Simulation summary

monoclinic GeNi3Si3Zr (Pm) (same cell size and shape as TiNi3GeSi3) was studied in r2SCAN meta-GGA, where its theoretical band gap equals 0.00 eV.
monoclinic ordered SnS0.125Se0.5Te0.375 (Pm) was studied in HSE06 hybrid DFT, where its theoretical band gap equals 0.92 eV.
LaSi2TaO8 (I-4m2) was studied in rSCAN, where its theoretical band gap equals 3.35 eV.
Cd2HgZnSe4 (P3m1) was studied in DFT (PBE) (remark: without LO-TO splitting), where its top optical phonon equals 206 cm-1.
Within PET-OMat-S (machine-learned potential), trigonal Ir2NiPt (P3m1) is found to have a volume of 14.1 Å³/atom.
MoBr3 (P63/mcm) (+1.6% biaxial strain in the (10-10) plane) was studied in PBE+D3(BJ), where its theoretical band gap equals 0.00 eV.
orthorhombic ordered CsTlBr1.5Cl1.5 (Fmm2) (-0.8% axial strain in the [010] direction) was studied in r2SCAN meta-GGA, where its longest distance from Cl to its first shell of neighbours equals 2.980 Å and its mean transverse strain equals 0.142 %.
Within DFT (PBE), monoclinic Al2Ga3InN6 (Cm) is found to have a theoretical band gap of 1.68 eV.
NaMn7O7F (P3m1) (-0.8% uniaxial strain along [0001]) was studied in DFT (PBE) (remark: not the ground state), where its mean transverse strain equals 0.286 %.
Within r2SCAN meta-GGA, B32 GaLi (same cell size and shape as LiAl) (remark: doubtful) is found to have a density of states within about 0.2 eV of the Fermi level of 0.091 states/eV per atom.
Within DFT (PBEsol), tetragonal O6Ru2SnSr (P4/mmm) (at a pressure of 8 GPa) is found to have a theoretical band gap of 0.00 eV.
Measurements on AlCo (Pm-3m) find a band gap of 0 eV (metallic, no gap). β-AlCo was studied in PW91, where its theoretical band gap equals 0.00 eV.
orthorhombic ordered Ge0.5Si0.5O2 (Cmmm) was studied in DFT (PBE), where its volume equals 8.9 Å³/atom.
Experiment gives unstrained NiSi (Pnma) a volume of 12.10 Å³/atom (diffraction). Within DFT-LDA, MnP-type NiSi (Pnma) (-1.6% biaxial strain in the (010) plane) is found to have a volume of 11.3 Å³/atom.
Within HSE06 hybrid DFT, monoclinic CGeLi4O6 (C2) (at a pressure of 16 GPa) is found to have a theoretical smallest direct gap of 6.811 eV.
tetragonal Cu3FeSb2 (P4mm) was studied in MACE-MPA-0 (machine-learned potential), where its volume equals 16.0 Å³/atom.